GGA-PBEsol predicts that a neutral Mg vacancy (V_Mg) (site 1 of 3) in monoclinic Mg5CdO6 (magnesium cadmium oxide) (space group C2/m) (cell size N_atoms = 24) has a net spin magnetization integrated over the cell of 2 μB and a maximum atom-resolved spin moment of 0.303 μB.
GGA-PBEsol predicts that the (010) surface of orthorhombic HfZrO4 (hafnium zirconium oxide) (space group Pmmn) (thickness t = 5.4 Å) has a computed bandgap energy of 2.53 eV.
GGA-PBE predicts that HfSnO4 (space group Cmmm) has a computed bandgap energy of 1.77 eV.
r2SCAN+D3(BJ)-ATM predicts that monoclinic SnGeSi4O12 (space group C2) (remark: doubtful: the cell and its end members may not have kept one structure) has an energy relative to the composition-weighted average of GeSi2O6 and SnSi2O6 in their C2 forms of 2.255 meV per atom.
PW91 predicts that the (100) surface of CoNi2Si6 (space group I4/mmm) (7.6 Å film) (remark: doubtful: it includes the strain energy of another functional's geometry) has a γ_surf of 1.39 J/m².
DFT-LDA predicts that monoclinic YCI (space group C2/m) has a density of electronic states g(E) within roughly 0.2 eV on either side of the Fermi level of 0.285 states/eV per atom.
GGA-PBEsol predicts that substitutional vanadium on the Ti site in orthorhombic TiSnO4 (titanium tin oxide) (space group Cmmm) (1 of 4 replaced) has a net spin magnetization integrated over the cell of 1 μB and a maximum atom-resolved spin moment of 0.872 μB.
GGA-PBE predicts that tetragonal Ga2PSb (space group P-4m2) has an a-axis length of 4.138 Å and a c-axis lattice parameter of 5.879 Å.
GGA-PBE gives the (110) surface of orthorhombic RuZnB4 (ruthenium zinc boride) (space group Pmm2) (thickness t = 7.3 Å) an E_vac − EF of 4.43 eV.
revPBE predicts that ZrHf2GeO8 (space group Pmm2) (remark: doubtful: it includes the strain energy of another functional's geometry) has a formation enthalpy of -2.73 eV/atom.
GGA-PBEsol predicts that NiAs-type CuSn has a formation enthalpy of -0.07 eV/atom.
AM05 gives MnP-type NiSi (100) (thickness t = 5.1 Å) (remark: doubtful: it includes the strain energy of another functional's geometry) a γ_surf of 2.56 J/m².
GGA-PBEsol gives Pt substituting for Cr in spinel CdCr2S4 (space group Fd-3m) (25% Pt) an a-axis length of 10.16 Å, a mean dopant-site bond length (CN = 6) of 2.419 Å and a relative variation of the volume per atom of 0.427 %.
GGA-PBE gives a neutral Sb vacancy (V_Sb) in cubic AuSb2 (gold antimonide) (space group Pa-3) (cell size N_atoms = 24) a density of electronic states g(E) within roughly 0.4 eV on either side of the Fermi level of 0.484 states/eV per atom.
DFT-LDA gives trigonal In3P2As (space group P3m1) a formation enthalpy of -0.21 eV/atom.
r²SCAN predicts that trigonal Sb2Ge2Se5 (space group P-3m1) has an electron effective mass of 0.15 m0.
r2SCAN+SOC gives substitutional Au on the Pd site (Au_Pd) in tetragonal LaPd2As2 (lanthanum palladium arsenide) (space group I4/mmm) (1 of 10 replaced) a density of electronic states g(E) within roughly 0.4 eV on either side of the Fermi level of 0.321 states/eV per atom.
In the lab, AgBr (Fm-3m) shows a volume of 24.04 Å³/atom (diffraction). PET-OMAD-S+D3(BJ) (machine-learned potential) gives rocksalt AgBr a volume of 21.8 Å^3/atom.
vdW-DF-cx gives substitutional Bi on the Se site (Bi_Se) (site 1 of 4) in trigonal MoWS2Se2 (space group P3m1) (1 of 12 replaced) (remark: doubtful) a net spin magnetization integrated over the cell of 0.002 μB and a maximum atom-resolved spin moment of 0.000 μB.
SevenNet-0 (machine-learned potential) gives orthorhombic Mg6As2BiSb (space group Fmm2) a modulus of rigidity (Hill average) of 17.21 GPa, a polycrystalline Young's modulus (Hill) of 45.08 GPa, a highest Γ-point phonon frequency of the simulation cell of 267.5 cm-1 and an energy relative to the composition-weighted average of Mg3AsSb and Mg3AsBi in their Pmm2 forms of 1.610 meV per atom.
Experimentally, GeO2 (P3221) has a formation enthalpy of -550 kJ/mol (298 K, thermochemical tables). r²SCAN predicts that alpha-quartz GeO2 (space group P3_221) (remark: doubtful: it includes the strain energy of another functional's geometry) has a formation enthalpy of -1.78 eV/atom.
PET-OMat-S (machine-learned potential) gives rhombohedral Al2NP (space group R3m) a bulk modulus of 110 GPa.
Experiment gives HfN (Fm-3m) a work function of 3.7 eV. GGA-PBE gives the (001) surface of rock-salt HfN (space group Fm-3m) (6.8 Å film) an E_vac − EF of 2.31 eV.
MACE-MPA-0 (machine-learned potential) predicts that a neutral Sb vacancy (V_Sb) (site 1 of 6) in trigonal InGaSb2 (indium gallium antimonide) (space group P3m1) (36-site supercell, all Δμ = 0 relative to the elemental phases) has an E_f of 1.79 eV.